- Mg2Cu3Ag intermetallic (R-3m): LDA lattice constant a 4.876 Å, lattice constant c 12.72 Å
- In (I4/mmm): MS2 density of states within about 0.2 eV of the Fermi level 0.467 states/eV per atom, mean Fermi velocity 15.37 10⁵ m/s
- Li6AgZn intermetallic (R-3m), (10-10) surface plane, d_slab = 6.5 Å: PBEsol surface energy 0.7 J/m²
- titanium vanadium oxide TiVO3 (R3c), neutral antisite vanadium on the titanium sublattice, cell size N_atoms = 40: LDA (remark: doubtful) mean outward shift of the defect site's first shell of neighbours -0.012 Å, largest shift of a host atom 0.077 Å
- zirconium niobium oxide ZrNbO4 (P-4m2), neutral V(Zr) center, cell size N_atoms = 24: r²SCAN mean outward shift of the defect site's first shell of neighbours 0.326 Å, largest shift of a host atom 0.335 Å
- copper rhodium sulfide CuRh2S4 (I4_1/amd), neutral V(Cu) center, 28-atom supercell, referenced to the pure elements: PBEsol defect formation energy 1.5 eV
- ordered Mg0.5Zn0.5F2 (Cmmm), neutral V(F) center (next to 2 Mg and 1 Zn), 24-atom supercell at -2% (001) epitaxial strain, {001} in tetragonal indexing: HSE06@PBE computed widest gap near the Fermi level 4.535 eV, computed gap between filled and empty levels 1.138 eV, largest spin moment on one atom 0.282 μB
- WMoS2Se2 (P-6m2): SCAN computed widest gap near the Fermi level 0.967 eV, computed gap between filled and empty levels 0.967 eV [lab value: WMoS2Se2 (alloy, P63/mmc): optical gap = 1.74 eV (nanostructure, UV-Vis absorbance)]
- Y3Ag2 intermetallic (P4/mbm), (100) surface plane, d_slab = 12.5 Å: RPBE work function 3.3 eV
- Sn2GeSiO8 (Cmm2): RPBE volume 11 Å³ per atom
- Hf2CoAuSn2 intermetallic (R3m), neutral V(Hf) center (4-fold site), 24-atom supercell, referenced to the pure elements: MACE-MPA-0+D3(BJ) (machine-learned potential) defect formation energy 2.6 eV
- TiO2-II (Pbcn), Ga(Ti) center, dopant: Ga, 12.5%: PBE0 (remark: doubtful: the moment doesn't fit the electron count, so bands are partly filled on this k-mesh) computed widest gap near the Fermi level 3.399 eV, computed gap between filled and empty levels 0.000 eV, net spin moment of the cell 0.750 μB, largest spin moment on one atom 0.211 μB [lab value: TiO2 (Pbcn): optical gap = 3.18 eV (nanostructure, roughly, taken as an indirect gap, at an unstated temperature, by EELS and diffuse reflectance, on a nanocrystalline powder)]
- ordered Ga0.5Al0.5Sb (R3m), neutral V(Sb) center (next to 1 Al and 3 Ga), 28-atom supercell, referenced to the pure elements: r²SCAN (remark: doubtful: it includes the strain energy of another functional's geometry) defect formation energy 3.6 eV
- HfMoP2 (Imm2), (010) surface, 3.4 Å film: PET-OMat-S (machine-learned potential) surface energy 1.9 J/m²
- (11-20)-oriented CdGeN2 surface (P3m1), d_slab = 8.2 Å: PBEsol electron affinity 4.9 eV
- GaAl4P5 (I-4m2), (100) surface, 5.8 Å film: HSE06 computed smallest direct gap 1.254 eV